rhombohedral bismuth iodide; vdW-DF-cx; a-axis lattice constant: 7.510 Å; cell length c: 20.714 Å [measured: a = 7.516 Å (BiI3 type)]
gamma'-MoC in P63/mmc; MS2; ΔEf: 0.15 eV atom⁻¹ [measured: MoC (phase not stated): formation enthalpy -28.5 kJ/mol (298.15 K)]
Li2Pt3B in P4332; vdW-DF-cx; volume per atom: 13.0 Å^3/atom [measured: volume 12.84 Å³/atom (diffraction)]
monazite neodymium orthophosphate; DFT-HSE06; C33: 181 GPa; C44: 56.7 GPa; C66: 54.2 GPa
triclinic copper(II) tungstate in P-1; r2SCANh; theoretical minimum direct band gap: 2.80 eV
C15 NdPt2; BEEF-vdW; a-axis lattice constant: 7.852 Å [measured: a = 7.694 Å (diffraction)]
monoclinic BaGa2Si2O8 in C2/c; DFT-r2SCAN; a-axis lattice constant: 13.497 Å; b: 13.243 Å; cell length c: 8.750 Å; lattice angle β: 100.86 deg
cubic cesium lead trichloride; AM05; C33: 50.9 GPa; C44: 5.2 GPa; C66: 5.2 GPa [measured: C44 5.04 GPa (by ultrasound)]
CuAl2-type diiron boride; DFT-HSE06; a-axis lattice constant: 5.201 Å; cell length c: 4.238 Å [measured: a = 5.109 Å (tetragonal)]
BaCuB2O5 in C2; DFT-r2SCAN; volume per atom: 13.2 Å^3/atom [measured: volume 13.04 Å³/atom (diffraction)]
wurtzite InN in P63mc; HSEsol; shear modulus of a randomly oriented polycrystal: 62.3 GPa; E_iso: 165 GPa; effective isotropic Poisson ratio: 0.321; C11: 245 GPa; C12: 121 GPa; C13: 100 GPa [measured: C12 104 GPa (298 K); InN (P63mc): C11 225 GPa (film, grazing-incidence inelastic x-ray scattering), C13 108 GPa (film, grazing-incidence inelastic x-ray scattering)]
cubic Fe2VSn in Fm-3m; rev-vdW-DF2; a-axis lattice constant: 5.970 Å [measured: a = 5.959 Å (diffraction)]
monoclinic Ga4SnS7 in Pc, r2SCAN-optimized structure; PBE0; theoretical VBM–CBM gap: 3.93 eV [measured: band gap 3.1 eV (monoclinic)]
hcp zinc in P6_3/mmc; vdW-DF2 (remark: it relaxed far from the starting structure); bulk modulus: 27 GPa [measured: bulk modulus 59.8 GPa (300 K)]
tetragonal copper iron selenide in P-42m; rev-vdW-DF2; volume per atom: 20.4 Å^3/atom [measured: CuFeSe2 (P-42c): volume 21.12 Å³/atom (diffraction)]
alpha-SnSe in Pnma; DFT-HSE06; ΔEf: -0.44 eV atom⁻¹ [measured: formation enthalpy -21.7 kcal/mol, or -0.471 eV/atom (298 K, hot-zone calorimetry)]
cubic Laves phase HoIr2; HSEsol; a-axis lattice constant: 7.434 Å [measured: a = 7.49 Å (diffraction)]
mullite-type BiMn2O5; DFT (LDA); a-axis lattice constant: 7.313 Å; b: 8.456 Å; cell length c: 5.621 Å [measured: a = 7.53, b = 8.528, c = 5.754 Å (orthorhombic Pbam, phase P1 (magnetic ground state), 10 K, synchrotron powder XRD, on the paper's own axes)]
delta-molybdenum mononitride in P6_3mc; DFT-r2SCAN; a-axis lattice constant: 5.737 Å; cell length c: 5.638 Å [measured: a = 5.725, c = 5.608 Å (hexagonal, superstructure cell with doubled axes)]
Co3S4 in Fd-3m; optB88-vdW; ΔEf: -0.54 eV atom⁻¹ [measured: formation enthalpy -358.99 kJ/mol, or -0.53152 eV/atom (298 K)]
post-perovskite calcium iridate; DFT-PBE; volume per atom: 11.6 Å^3/atom [measured: volume 11.34 Å³/atom (diffraction)]
spinel FeCr2S4 in Fd-3m; DFT-PBEsol; a-axis lattice constant: 9.695 Å [measured: a = 9.995 Å (spinel)]
cubic ammonium chloride in P-43m; MS2; theoretical minimum direct band gap: 5.68 eV
cubic silver orthophosphate; r2SCANh; volume per atom: 13.6 Å^3/atom [measured: volume 13.68 Å³/atom (diffraction)]
vysotskite (PdS) in P42/m; AM05; volume per atom: 16.9 Å^3/atom [measured: volume 17.08 Å³/atom (diffraction)]
orthorhombic Sr2Si5N8 in Pmn2_1, r2SCAN-optimized structure; LC-ωPBE; theoretical VBM–CBM gap: 9.69 eV [measured: optical gap 4.4 eV (approximate, reflection spectrum)]
chalcopyrite AgGaS2 in I-42d; B3LYP (remark: the highest of several in any direction); wavenumber of the LO mode at the zone centre: 374 cm-1
chalcopyrite AgAlS2 in I-42d; SCAN; a-axis lattice constant: 5.703 Å; cell length c: 10.351 Å [measured: a = 5.707, c = 10.28 Å (chalcopyrite, 298 K)]
cubic lithium zinc phosphide in F-43m; r2SCAN+rVV10; ΔEf: -0.64 eV atom⁻¹
monoclinic Bi4O3(BO3)2 in P2_1/c; HSE06, corrected for spin-orbit coupling; theoretical VBM–CBM gap: 3.63 eV [measured: band gap 3.02 eV]
α-calcium; OFR2; a-axis lattice constant: 5.501 Å [measured: a = 5.59 Å]
rock-salt silver(I) bromide; vdW-DF2; volume per atom: 27.5 Å^3/atom [measured: volume 24.04 Å³/atom (diffraction)]